DFT results

Calculations on the (001) surface of TiB (Pnma) (4.5 Å film) with r2SCAN yield a WF of 3.91 eV. Calculations on the (010) facet of Cd2 Mg1 Te4 Zn1 (Cm, No. 8) (9.2 Å thick film) with PBE yield a valence band maximum below the vacuum level of 5.43 eV. With PBE, we obtain for the (100) facet of tetragonal Heusler FeRh₂Sb (6.1 Å thick film) a specific surface energy of 1.46 J/m2. Calculations on substitutional Sb on the Te site (site 4 of 4) in a sheet of Ga3 Se1 Te2 (1 out of 12) with HSE06 yield a valence band maximum below the vacuum level of 5.70 eV. Calculations on B2 Ta3 (P4/mbm, No. 127) with r2SCAN (remark: doubtful: it includes the strain energy of another functional's geometry) yield an E_f of -0.72 eV/atom. With r2SCAN, we obtain for Cl1 Te1 Y1 (P6₃mc, No. 186) an average volume per atom of 32.7 Å3/atom. With PET-OMAD-S (machine-learned potential), we obtain for Li1 Sb1 Zn1 (P6₃mc, No. 186) an average volume per atom of 19.8 Å3/atom. With r2SCAN+rVV10, we obtain for the (001) surface of Ni2Cu3 (C2/m) (8.0 Å film) (remark: doubtful: it includes the strain energy of another functional's geometry) a specific surface energy of 2.84 J/m2. With WC, we obtain for the (110) facet of NaCl-type SnSe (6.3 Å thick film) (remark: doubtful: it includes the strain energy of another functional's geometry) a specific surface energy of 0.57 J/m2. With PBEsol, we obtain for the (10-10) facet of Ba1 S3 Ta1 (P6₃/mmc, No. 194) (17.7 Å thick film) a WF of 3.06 eV. Calculations on B20 RuGe (P213) with HSE06 (remark: doubtful: the step to a band edge, which was taken from another method's bands, may not hold here) yield a calculated bandgap of 0.58 eV. As measured, it has a band gap of 0.15 eV (B20 cubic, ceramic, electrical resistivity). Calculations on an ultrathin sheet of Bi1 Se4 V1 (P2/m, No. 10) (1-layer) with PBE+D3(BJ) (remark: doubtful: the cell's symmetry or starting geometry may have kept it from a lower structure) yield a D(E) averaged from about 0.2 eV below to about 0.2 eV above EF of 0.479 states/eV per atom, a spin polarization P close to the Fermi level of 47.81 % and a highest spin moment of any atom of 0.790 Bohr magnetons. With PBE, we obtain for the (010) facet of C1 Ge4 Si3 Sn2 (Cm, No. 8) (7.8 Å thick film) an average nearest-neighbor distance of 2.264 angstrom, a slab thickness d between the centres of the outermost atoms of 7.231 angstrom and a shortest interatomic distance of 1.797 angstrom. Calculations on neutral In on the Al site (next to 4 As) in Al3 As3 In1 P1 (Pm, No. 6) (vs. pure elements, 32 atoms/cell) with PBEsol yield an E_f of 0.68 eV. With optB88-vdW, we obtain for the (110) facet of Li3 Sb1 (Fm-3m, No. 225) (9.3 Å thick film) a valence band maximum below the vacuum level of 3.98 eV. Experimentally, Li3 Sb1 (α, Na3As type, P63/mmc) has an ionisation energy of 3.9 eV (photoemissive threshold). Calculations on the (11-20) surface of RuIr (P-6m2) (5.4 Å film) with PBEsol yield an average nearest-neighbor distance of 2.552 angstrom, a slab thickness d between the centres of the outermost atoms of 3.828 angstrom and a shortest interatomic distance of 2.543 angstrom.